Computed values

## ordered SrCaSn$_{0.5}$Ge$_{0.5}$ [#31]
PBE results
remark: doubtful: it includes the strain energy of another functional's geometry
ΔE$_{mix}$ vs. Pnma SrCaSn and Pnma SrCaGe: 8.355 meV/atom

## ordered Hf$_{0.5}$Ti$_{1.5}$N [#38], $\mathrm{Sn_{Ti}}$ (site 2 of 2), dopant: Sn, 8.33%
r2SCAN results
DOS within ~0.4 eV of E$_F$: 0.482 states/eV per atom

## Pd$_2$AuCu$_3$Sn$_6$ [#146]
r2SCAN results
DOS within ~0.4 eV of E$_F$: 0.328 states/eV per atom

## PbSi$_5$C$_6$ [#156], neutral $\mathrm{V_{C}}$ (site 3 of 6), 36-site supercell
PBE results
average outward movement of the atoms coordinating the defect site: -0.005 Å
largest displacement magnitude among host-lattice atoms: 0.256 Å

## zinc-blende AlSb, (110) face, 8.7 Å slab
PBE results
valence band maximum below the vacuum level: 4.85 eV
observed: ionisation energy = 5.22 eV ((110) face)

## ordered Sn$_{0.5}$Ge$_{0.5}$O$_2$ [#113], (100) face, 6.9 Å slab
r2SCAN results
calculated bandgap: 2.29 eV

## Mg2ZnSi2GeP6 [Cm]
SevenNet-l3i5 (machine-learned potential) results
Voigt–Reuss–Hill shear modulus: 17.97 GPa
VRH Young's modulus: 48.82 GPa
highest zone-center phonon frequency of the computed cell: 464.6 cm-1
ΔE$_{mix}$ vs. P31m Mg$_3$Si$_2$GeP$_6$ and P31m Zn$_3$Si$_2$GeP$_6$: -0.687 meV/atom
ν$_{VRH}$: 0.358
v$_L$ (polycrystal): 5.432 km/s

## Ag2CO3 [P21/m]
r2SCAN results
V/N: 12.5 Å^3/atom
observed: volume = 12.57 Å³/atom (diffraction)